DFT results

tetragonal Sn$_2$YMg in I4/mmm, No. 139
functional: PBEsol
ρ$_{0λ}$ averaged over transport directions: 13.77 10⁻¹⁶ Ω m²
in-plane ρ$_0$ × λ (⊥ c): 14.14 10⁻¹⁶ Ω m²
ρλ product along [001]: 13.09 10⁻¹⁶ Ω m²
ν (Hill average): 0.260
longitudinal acoustic velocity (polycrystalline average): 4.189 km/s
S-wave velocity of the polycrystalline material: 2.385 km/s

orthorhombic TiAuAgCs$_2$S$_4$ in C222, No. 21
functional: PET-MAD-S 1.6 (machine-learned potential)
S-wave velocity of the polycrystalline material: 1.799 km/s
θ$_D$ from elastic constants: 196.4 K

rock-salt HfN in Fm-3m, -1% biaxial strain in the (111) plane
functional: LDA
volume: 11 Å3/atom
experiment: unstrained HfN (Fm-3m): volume = 11.53 Å³/atom (diffraction)

ε1-Cu$_3$Ge in Pmmn, No. 59, +3% biaxial strain in the (010) plane, other dimensions held
functional: r2SCAN
near-Fermi-level density of states (DOS, window half-width ≈ 0.2 eV): 0.281 states/eV per atom
E(ε) − E(0): 20.09 meV atom⁻¹
⟨σ$_∥$⟩ (tension positive): 7.960 GPa